{"compound": "Au2 K2 Te4 Zr1", "space_group": "P4_2/mcm", "method": "r2SCAN+rVV10", "volume [A^3/atom]": 32.1}
{"compound": "H1 Ni1 Zr1", "space_group": "Cmcm", "method": "r2SCAN+rVV10", "volume [A^3/atom]": 11.3, "measured": "volume = 11.76 Å³/atom (diffraction)"}
{"compound": "Li2 O6 Si1 Te1", "space_group": "P-1", "method": "PBE", "volume [A^3/atom]": 10.4}
{"compound": "O2 Sb1 Tl1", "space_group": "I-4", "method": "r2SCAN+rVV10", "volume [A^3/atom]": 18.8}
{"compound": "HgWO4", "space_group": "C2/c", "method": "r2SCAN+D4", "volume [A^3/atom]": 13.5, "measured": "volume = 13.47 Å³/atom (295 K, diffraction)"}
{"compound": "Li2Sr3Rh7", "space_group": "R-3m", "method": "r²SCAN", "volume [A^3/atom]": 18.1}
{"compound": "K1 Na2 O4 V1", "space_group": "I-42m", "method": "PBEsol", "volume [A^3/atom]": 14.9}
{"compound": "As1 Mn1 Sc1", "space_group": "P-62m", "method": "r²SCAN", "volume [A^3/atom]": 16.8}
{"compound": "delta-YH2", "space_group": "Fm-3m", "method": "PBE", "volume [A^3/atom]": 11.8, "measured": "volume = 11.71 Å³/atom (diffraction)"}
{"compound": "Ga3 Mg4 Ni8 Sb2", "space_group": "P-3m1", "system": "NSP calculation", "method": "r²SCAN", "volume [A^3/atom]": 15.1}
{"compound": "kermesite (Sb2OS2)", "method": "r2SCAN+rVV10", "volume [A^3/atom]": 22.3, "measured": "volume = 22.01 Å³/atom (diffraction)"}
{"compound": "Ba1 Pt1 Sr1 Te1", "space_group": "F-43m", "method": "r2SCAN+rVV10", "volume [A^3/atom]": 30.5}
{"compound": "Cr2 K2 O7", "space_group": "C2/c", "method": "r2SCAN+U", "volume [A^3/atom]": 16.1, "measured": "volume = 16.30 Å³/atom (293 K, diffraction)"}
{"compound": "YNi4Zn2", "space_group": "P42/mnm", "method": "r²SCAN", "volume [A^3/atom]": 13.8}
{"compound": "Be3 K2 S4", "space_group": "P-4m2", "method": "r²SCAN", "volume [A^3/atom]": 18.2}
{"compound": "Eu1 P2 Ru2", "space_group": "I4/mmm", "method": "r²SCAN", "volume [A^3/atom]": 17.4}
{"compound": "LiBaSb", "space_group": "P63/mmc", "method": "r2SCAN+rVV10", "volume [A^3/atom]": 31.6, "measured": "volume = 31.22 Å³/atom (293 K, diffraction)"}
{"compound": "C1 Ca3 N2 S2", "space_group": "P-3m1", "method": "r²SCAN", "volume [A^3/atom]": 19.0}
{"compound": "CsAu3", "space_group": "P-62m", "method": "PBE", "volume [A^3/atom]": 33.0}
{"compound": "K1 Li1 Pt1", "space_group": "P4/nmm", "method": "r2SCAN+rVV10", "volume [A^3/atom]": 22.8}
{"compound": "Al1 Ba1 Po5 Sc1 Sr1", "space_group": "Pnma", "method": "r2SCAN+rVV10", "volume [A^3/atom]": 35.5}
{"compound": "monoclinic Li3InCl6", "method": "r2SCAN+rVV10", "volume [A^3/atom]": 20.5}
{"compound": "Sb1 Sc1 Sr1", "space_group": "I4/mmm", "method": "r2SCAN+rVV10", "volume [A^3/atom]": 30.0}
{"compound": "Ce3 N6 Ta2", "space_group": "I4/mmm", "method": "r²SCAN", "volume [A^3/atom]": 14.6}
{"compound": "NaBaPt", "space_group": "P63/mmc", "method": "PBE", "volume [A^3/atom]": 29.2}
{"compound": "Cl2 Hg2 P1", "space_group": "C2/m", "method": "r²SCAN", "volume [A^3/atom]": 24.1}
{"compound": "O4 Rh1 V1", "space_group": "Pnma", "method": "LDA", "volume [A^3/atom]": 11.6}
{"compound": "Br1 Cl1 Nb1", "space_group": "R-3", "method": "HSE06+D3", "volume [A^3/atom]": 22.5}
{"compound": "Cu1 K1 S2 Zn1", "space_group": "I-4m2", "method": "r²SCAN", "volume [A^3/atom]": 19.9}
{"compound": "Ni1 O4 Pd1", "space_group": "P2/c", "method": "r2SCAN+rVV10", "volume [A^3/atom]": 10.6}
{"compound": "Ge1 Mg1 O6 Te1", "space_group": "P-31c", "method": "r2SCAN+rVV10", "volume [A^3/atom]": 10.7}
{"compound": "Al1 F5 Tl2", "space_group": "P4/mmm", "method": "r²SCAN", "volume [A^3/atom]": 18.2, "measured": "Al1 F5 Tl2 (Cmcm): volume = 19.32 Å³/atom (diffraction)"}